When GdTiGe (I4/mmm) is measured, the saturation moment per atom is 2.333 μB (polycrystal, 10 K, saturation magnetisation). With DFT-r2SCAN, we obtain for GdTiGe in I4/mmm a largest atom-resolved magnetic moment of 7.31 μ_B, a magnetic polarization J of 1.63 T, a magnitude of the spin polarisation P at the Fermi energy of 38 % and an energy gain of the FM state over the most stable alternative spin configuration of 51 meV per magnetic atom.
With r2SCAN+U, we obtain for CrV<sub>2</sub>O<sub>5</sub> in Cmc2<sub>1</sub>, No. 36 a volume per atom of 11.0 Å3/atom.